Computed values

| crystal | space group | system | theory | remark | highest phonon wavenumber at q = 0 (without LO–TO splitting) [cm-1] | lab value |
|---|---|---|---|---|---|---|
| GaAlAs2 | P3m1, trigonal | (0001)-plane biaxial strain: -0.8% | GFN1-xTB (tight binding) | without LO-TO splitting | 330 | - |
| Na2ScBiSb | P4/nmm, tetragonal | - | PET-OMat-S (machine-learned potential) | without LO-TO splitting | 191 | - |
| AgNiCu2 | R-3m, rhombohedral | - | MACE-MPA-0 (machine-learned potential) | without LO-TO splitting | 248 | - |
| Ta3Mo3Si2C4 | P3m1, trigonal | - | PET-OMat-S (machine-learned potential) | without LO-TO splitting | 653 | - |
| SrCaAsBr | Pmm2 | on the lattice of SrCaAsI | DFT-PBEsol | without LO-TO splitting | 217 | - |
| SiGe | Pmma, orthorhombic | pressure: 1.5 GPa | SCAN | without LO-TO splitting | 503 | Si0.5Ge0.5 (diamond-type random alloy, Fd-3m): highest zone-centre phonon = 490 cm⁻¹ (film, 300 K, Raman scattering) |
| NaBiF6 | Fm-3m | - | DFT-PBEsol | doubtful; without LO-TO splitting | 557 | - |
| Pt2Si | I4/mmm | +2.4% biaxial strain in the (110) plane, other dimensions held | PET-MAD-S 1.6 (machine-learned potential) | doubtful; without LO-TO splitting | 288 | - |
| CdPbSeTe | P3m1, trigonal | - | DFT-PBE | without LO-TO splitting | 159 | - |
| Hg2SeTe | P3m1, trigonal | - | Stillinger-Weber (force field) | without LO-TO splitting | 206 | - |
| Sb2CuSn | Fm-3m, cubic | - | DFT-PBE | without LO-TO splitting | 98 | - |
| Al4GaP7N12 | P3m1 | - | DFT-PBEsol | without LO-TO splitting | 1021 | - |
| LuBi2O4Cl | P4/mmm, tetragonal | - | DFT-PBE | without LO-TO splitting | 535 | - |
| InBNP | P3m1 | - | DFT-PBE | without LO-TO splitting | 903 | - |
| Zr2GeO6 | P-3m1, trigonal | - | SevenNet-l3i5+D3(BJ) (machine-learned potential) | without LO-TO splitting | 604 | - |
| Na3LiS4 | P-6m2, hexagonal | uniaxial strain ε = -3% along [0001] | DFT-PBEsol | without LO-TO splitting | 471 | - |